Simulation summary

1. rhombohedral GeCdZn4O6 (R3, No. 146): WC mean atomic volume 12.6 Å^3/atom
2. trigonal LiSi2 (P-3m1, No. 164): MACE-MPA-0 (machine-learned potential) lowest optical phonon frequency at Γ (imaginary shown as negative) 168.6 1/cm
3. Ga5AlN6 (P3m1): PBE calculated lowest direct band-gap energy E_dir 1.974 eV
4. orthorhombic NbPb2ScO6 (Amm2, No. 38): SevenNet-0+D3(BJ) (machine-learned potential) mean atomic volume 14.1 Å^3/atom
5. tetragonal TiCuKN2 (P-4m2, No. 115), +0.5% biaxial strain in the (001) plane: LDA hole effective mass (harmonic mean over directions) 1.377 m₀
6. Cs2TiCl6 (Fm-3m), at 6 GPa: PET-OMat-S (machine-learned potential) mean atomic volume 24.8 Å^3/atom; vs measured: Cs2TiCl6 (Fm-3m) at ambient pressure: volume 29.64 Å³/atom (diffraction)
7. cubic Ni3CoSi8 (Pm-3m, No. 221), +1% biaxial strain in the (001) plane: SevenNet-0 (machine-learned potential) mean atomic volume 13.3 Å^3/atom
8. CaCdBr4 (P2/m), +1.5% uniaxial strain along [001]: PBE+D3(BJ) E(ε) − E(0) 0.669 meV atom⁻¹, uniaxial stress (+ tensile, − compressive) 0.472 GPa